Calculated properties

formula	symmetry	system	theory	ionization potential [eV]	expt.
BaO	P63/mmc, no. 194	(0001)-oriented surface	DFT-r2SCAN	3.1	BaO (Fm-3m): ionisation energy = 5 eV (photoemission threshold)
BaTaO2N	Cmc21, no. 36	(010)-oriented surface	r2SCAN+rVV10	2.4	-
CuGeO3	P-1	(001) surface	r2SCAN+U+rVV10	6.5	-
Mg2VF6	P42/mnm	(110) surface	r2SCAN+U	4.5	-
K2La(NO3)5·2H2O	Fdd2, no. 43	(110)-oriented surface	DFT-r2SCAN	7.3	-
LuHfTaN4	Pnma, no. 62	(001)-oriented surface	DFT-r2SCAN	5.2	-
NiV2O6	C2/m	(001) surface	r2SCAN+U	7.1	-
WOTe7Cl5	Pcca, no. 54	(210)-oriented surface	r2SCAN+rVV10	5.3	-
CaTa2O4	Pbcm, no. 57	(001)-oriented surface	DFT-r2SCAN	2.4	-
MgVO2	R-3m, no. 166	(10-14)-oriented surface	r2SCAN+U+rVV10	2.3	-
LaPaO4	R-3m, no. 166	(01-12)-oriented surface	DFT-r2SCAN	6.2	-
Al2OTe2	P-3m1	(0001) surface	r2SCAN+rVV10	6.1	-
Tl2ThTe3	P21/m, no. 11	(001)-oriented surface	r2SCAN+rVV10	4.6	-
Al2S3	C2/m, no. 12	(20-1)-oriented surface	DFT-r2SCAN	7.0	-
Ba2BiO2(PO4)	Cmc21, no. 36	(130)-oriented surface	DFT-r2SCAN	4.7	-
MgZnSiO4	Pnma, no. 62	(010)-oriented surface	DFT-r2SCAN	5.4	-
Cs2SnI6 double perovskite	-	(111)-oriented surface	r2SCAN+rVV10	5.9	Cs2SnI6 (Fm-3m): ionisation energy = 5.94 eV (powder, 300 K, UPS)
ZrSF2	Pmma, no. 51	(101)-oriented surface	DFT-r2SCAN	6.5	-
HgCd3Te2Se2	Pmn21	(010) surface	r2SCAN+rVV10	5.5	-
SrZnO2	Pnma, no. 62	(101)-oriented surface	r2SCAN+rVV10	4.3	-
K2InGaSeS3	C2/c, no. 15	(001)-oriented surface	DFT-r2SCAN	5.5	-
Rb3BiO	Cm, no. 8	(010)-oriented surface	r2SCAN+rVV10	2.6	-
Sc6MoO12	R-3, no. 148	(0001)-oriented surface	DFT-r2SCAN	7.0	-
trirutile-type MgTa2O6	-	(110)-oriented surface	DFT-r2SCAN	8.0	-